Simulation summary

PBEsol+DMFT gives the (110) surface of MnFeAl2 [Cmcm] (12.2 Å film) a computed band gap of 0.00 eV.
HISS predicts that dysprosium niobate [C2/c, No. 15] has a computed band gap of 5.90 eV. Experiment gives DyNbO4 (C2/c) a band gap of 4.93 eV (monoclinic fergusonite, powder, UV-vis diffuse reflectance).
HSE predicts that Y₂HfN₃ [I4/mmm, No. 139] has a computed band gap of 0.00 eV.
HSE gives a (100)-oriented surface of ScRhCuSi₂ [I4̄m2, No. 119] (7.7 Å thick) a computed band gap of 0.00 eV.
HSEsol predicts that a slab cut parallel to the (001) plane of BaMg₂Au (with a thickness of about 13 Å, orientation given in the ordered crystal's own axes) has a computed band gap of 0.00 eV.
r²SCAN gives TaNb₃Au₂ [Imma, No. 74] a computed band gap of 0.00 eV.
GGA-PBEsol gives a slab cut parallel to the (110) plane of Ca₅PdAu₄ (approximately 8 Å thick) a computed band gap of 0.00 eV.
HSE gives Ti₂CoGa₃ [P6₃/mmc, No. 194] a computed band gap of 0.00 eV.
GGA-PBEsol predicts that a (110)-oriented surface of pyrite-type ruthenium disulphide (7.9 Å thick) has a computed band gap of 0.15 eV. Experimentally, bulk RuS2 (laurite, Pa-3) has a band gap of 1.4 eV (approximate value).
r2SCAN+SOC gives a (110)-oriented surface of Ga₂GeBi [I4̄2d, No. 122] (8.5 Å thick) a computed band gap of 0.00 eV.
M08-SO gives Zn₃Cd₅SeTe₇ [Pmm2, No. 25] a computed band gap of 2.75 eV.
HSE predicts that a (101)-oriented surface of Pt₄Pd₅Ge₄ [I4/m, No. 87] (7.4 Å thick) has a computed band gap of 0.00 eV.
r²SCAN predicts that a (110)-oriented surface of SrV₃O₈ [C2/m, No. 12] (9.3 Å thick) has a computed band gap of 0.96 eV.
HISS+SOC predicts that a (112̄0)-oriented surface of TlCdAsBr₆ [P312, No. 149] (13.9 Å thick) has a computed band gap of 3.92 eV.
HSE predicts that a two-dimensional (2D) nanosheet of cobalt(II) telluride [P4/nmm, No. 129] (N = 2 layers) has a computed band gap of 0.00 eV.
r2SCAN+SOC predicts that a (101̄0)-oriented surface of Rh₂Au₃Zn₄ [P3̄m1, No. 164] (11.1 Å thick) has a computed band gap of 0.00 eV.
optB88-vdW predicts that a (110)-oriented surface of VW₂Si₆ [I4/mmm, No. 139] (4.5 Å thick) has a computed band gap of 0.00 eV.
HSE gives a slab cut parallel to the (010) plane of Ca₃PdCu (around 8 Å in thickness, indices relative to the ordered structure's axes, outermost Ca exchanged for Ba) a computed band gap of 0.00 eV.
r2SCAN+D3(BJ) gives In₃GaTe₄ [Cm, No. 8] a computed band gap of 0.57 eV.
HSE predicts that a (101)-oriented surface of MgY₃Ir₂ [P4/mmm, No. 123] (9.9 Å thick) has a computed band gap of 0.00 eV.
LAK predicts that a (100)-oriented surface of SnGe₄Si [I4̄m2, No. 119] (film thickness: 6.1 Å, termination: H) has a computed band gap of 1.52 eV.
GGA-PBEsol predicts that a (100)-oriented surface of Ti₃GaC [P4/mbm, No. 127] (5.8 Å thick) has a computed band gap of 0.00 eV.
DD-r2SCANH predicts that tetragonal perovskite strontium stannate has a computed band gap of 4.53 eV. In the lab, SrSnO3 (Pnma) shows an optical gap of 3.88 eV (298 K, direct allowed, undoped sample, UV-visible absorption).
r²SCAN gives a (110)-oriented surface of Ti₄VPd₃ [P4/mmm, No. 123] (10.2 Å thick) (remark: doubtful) a computed band gap of 0.00 eV.
HISS predicts that the (010) surface of Y4N2S2Se [C2/m] (7.6 Å film) has a computed band gap of 2.89 eV.
HSE predicts that a (110)-oriented surface of Ca₂ZnGa₆ [C2/m, No. 12] (20.1 Å thick) has a computed band gap of 0.00 eV.
DFT-LDA predicts that ScMnSi [P4/nmm, No. 129] has a computed band gap of 0.00 eV.
GGA-PBEsol predicts that a (100)-oriented surface of Pd₂In [Pnma, No. 62] (8.4 Å thick) has a computed band gap of 0.00 eV.
HSEsol+SOC predicts that the (010) surface of Hf2CoSn [P21/m] (7.2 Å film) has a computed band gap of 0.00 eV.
r²SCAN gives a (101̄1)-oriented surface of YCr₆Ge₆ [P6/mmm, No. 191] (11.6 Å thick) a computed band gap of 0.00 eV. When bulk YCr6Ge6 (P6/mmm) is measured, the band gap is 0 eV (a metal, no gap).
HSE predicts that Au₄ZnCdSi₂Se₈ [Pm, No. 6] has a computed band gap of 1.71 eV.
HSE gives a (101)-oriented surface of RbSrSb [P4/nmm, No. 129] (9.3 Å thick) a computed band gap of 1.48 eV.